Experiment gives bulk AlN (P63mc) a band gap of 6.1 eV.
Task: estimate the HSE06+D3(BJ) result for the B1 aluminium nitride(0 0 1) surface (22.2 Å thick film).
Answer: calculated band gap 4.3 eV

Experiment gives bulk TaP (I41md) a band gap of 0 eV (metallic, no gap).
Q: What does DFT (PBEsol) give for the (110) surface of TaP [I41md] (7.1 Å film)?
A: The calculated band gap is 0.0 eV.